Formula	Symmetry	System	Functional	Remark	Result	measured
β-SnS	Cmcm	+3% (001) biaxial strain	GW (G0W0 from r2SCAN)	-	computed energy gap 0.8 eV	unstrained SnS (orthorhombic, Pnma): band gap 1.11 eV (single crystal, 77 K, indirect, optical absorption)
Ni₂Cu₃	Immm	-	HSE06	-	electronic density of states near the Fermi level (within about 0.2 eV) 0.289 states/eV per atom; electron spin polarization in an energy window around EF -22.10 %; maximum site-projected spin moment 0.905 μ_B	-
C₂₈H₂₀N₂O₄	C2/c	P = 3 GPa	HSE06+D3(BJ)	-	computed energy gap 1.4 eV	-
Al3B2P5	I-4m2	-	SCAN	-	volume per atom 17 Å³/atom	-
Sc2MnRh3	P-3m1	-	PET-OMat-S (machine-learned potential)	-	bulk elastic modulus 135 GPa	-
CSe₂	P4₂/mnm	P = 4.5 GPa	HSEsol	-	computed Eg^dir 2.103 eV	-
Mg4Cd4S7Se	P3m1	on the lattice of Mg4Zn4S7Se	PBEsol	-	conduction-band effective mass 0.20 m_0	-
Ti₂Ir₂Co₂MgGa	P4̄m2	-	PET-OMat-S (machine-learned potential)	-	E_f -0.6 eV per atom	-
Fe₆PtNi	Fm3̄m	+1.5% (110) biaxial strain	PBEsol+DMFT	-	largest lasting magnetic moment of any d shell in the paramagnetic regime 1.830 μ_B; largest instantaneous d-shell moment m_inst 2.407 μ_B; m*/m_band 4.166	-
MnFe₆Al₅	Cmmm	-1% (001) biaxial strain	PBEsol	-	electronic density of states near the Fermi level (within about 0.4 eV) 1.202 states/eV per atom; electron spin polarization in an energy window around EF -17.77 %; maximum site-projected spin moment 1.813 μ_B; energy relative to the unstrained structure 2.338 meV atom⁻¹; mean in-plane stress (negative in compression) -3.120 GPa	-
ZrNiSi	P63mc	-	PBEsol	-	E_f -0.9 eV per atom	-
C4H20Cl6Ir2O6	P-1	+1.5% uniaxial strain along [100]	rVV10	-	volume per atom 11 Å³/atom	-
NaNCO	R3m	-1.2% (0001) biaxial strain	LDA	-	harmonic average of the effective mass of holes over crystal directions 2.056 m_0; energy relative to the unstrained structure 0.592 meV atom⁻¹; mean in-plane stress (negative in compression) -0.626 GPa	-
LiNbRhTl	F4̄3m	-	PBEsol	-	conduction-band effective mass 0.34 m_0	-
SrMg₂Ag₂	I4/mmm	fixed SrMg₂Zn₂ cell	r2SCAN	-	electronic density of states near the Fermi level (within about 0.2 eV) 0.497 states/eV per atom	-
PbTaNO₂	Imma	fixed BaTaNO₂ cell	MGGAC	-	computed energy gap 1.3 eV	-
Al₃NO₇	R3m	-	MACE-MPA-0 (machine-learned potential)	-	elastic constant C44 55.94 GPa; isotropic Poisson ratio (VRH) 0.281; aggregate compressional wave velocity VP 8.128 km/s; transverse sound velocity vt of the polycrystalline aggregate 4.490 km/s; θD from the mean sound velocity 676.2 K	-
La₂Zn₃Ag₅	C2	-	r2SCAN	-	lattice parameter a 11.05 Å; lattice constant b 6.647 Å; lattice constant c 5.831 Å; mass density 7.860 g/cm³; average nearest-neighbor distance 2.727 Å; lattice angle β of the conventional cell 90.33 deg	-
InGa₆N₄As₃	R3m	+1% (0001) biaxial strain	HSE12s	-	electronic density of states near the Fermi level (within about 0.4 eV) 0.068 states/eV per atom; energy relative to the unstrained structure 2.271 meV atom⁻¹; mean in-plane stress (negative in compression) 2.211 GPa	-
Hf2W2N3	Imm2	-1% biaxial strain in the (010) plane	PBEsol	-	electronic density of states near the Fermi level (within about 0.2 eV) 0.464 states/eV per atom; energy relative to the unstrained structure 5.641 meV atom⁻¹; mean in-plane stress (negative in compression) -7.697 GPa	-
WOBr₂I₂	P1̄	ordered, space group P1̄, 71% unlike pairs	LDA	doubtful: it includes the strain energy of another functional's geometry	E_f -1.2 eV per atom	-
YFeC₂	Cc	-	TASK	-	electronic density of states near the Fermi level (within about 0.2 eV) 0.443 states/eV per atom	-
ZrInAl₂	P4/mmm	-	LDA	-	electronic density of states near the Fermi level (within about 0.2 eV) 0.498 states/eV per atom	-
SrAgTeI	P4/nmm	-	PBEsol+D3(BJ)	-	volume per atom 28 Å³/atom	-
TaIrGe	P-43m	-	PBEsol	-	electronic density of states near the Fermi level (within about 0.4 eV) 0.441 states/eV per atom; isotropic shear modulus μ (Hill approximation) 56.12 GPa; Hill-averaged Young's modulus 152.0 GPa; maximum zone-centre vibrational frequency of the computational cell 231.7 1/cm; energy relative to the ordered F4̄3m structure 293.4 meV atom⁻¹; isotropic Poisson ratio (VRH) 0.354	-
BeHgGeSe4	I-4	-	revM11	-	computed energy gap 6.0 eV	-
ZrTiSn2Se2	P4mm	at 2 GPa	r2SCAN	-	volume per atom 21 Å³/atom	-
LaScOSe₂	P4/nmm	-	revTPSS	-	E_f -2.4 eV per atom	-
In5N2P2Sb	I-4m2	-	r2SCAN	-	electronic density of states near the Fermi level (within about 0.2 eV) 0.191 states/eV per atom	-
Sc₂InGa₂N₅	P1̄	-	optB88-vdW	-	computed energy gap 1.7 eV	-
GaBN2	P3m1	-2% biaxial strain in the (0001) plane	QSGW	-	computed energy gap 5.3 eV	-
Ti	Pm3̄n	-	HSE06	-	elastic constant C44 14.63 GPa; maximum site-projected spin moment 1.083 μ_B; isotropic Poisson ratio (VRH) 0.366; aggregate compressional wave velocity VP 5.638 km/s; transverse sound velocity vt of the polycrystalline aggregate 2.592 km/s; θD from the mean sound velocity 332.0 K	Ti (P63/mmc): Poisson's ratio 0.321 (293 K), longitudinal speed of sound 6.1 km/s (isotropic), transverse speed of sound 3.125 km/s (polycrystal, 295 K), Debye temperature 420 K (low-temperature value)